Calculated properties

crystal & space group & method & volume [Å³ per atom] & experiment \\
\hline
β-GaS & - & optB86b-vdW & 21.9 & volume = 21.57 Å³/atom (diffraction) \\
monoclinic Ra$_{3}$Al$_{3}$N$_{5}$ & C2/c, no. 15 & r²SCAN & 17.9 & - \\